| crystal | symmetry | method | enthalpy of formation [eV/atom] | experiment |
|---|---|---|---|---|
| skutterudite RhSb3 | - | revPBE | -0.38 | formation enthalpy -140 kJ/mol (give or take 0.022, by direct synthesis calorimetry) |
| cubic CeS | Fm-3m | MS2 | -2.21 | formation enthalpy -456.5 kJ/mol (cubic, 298 K) |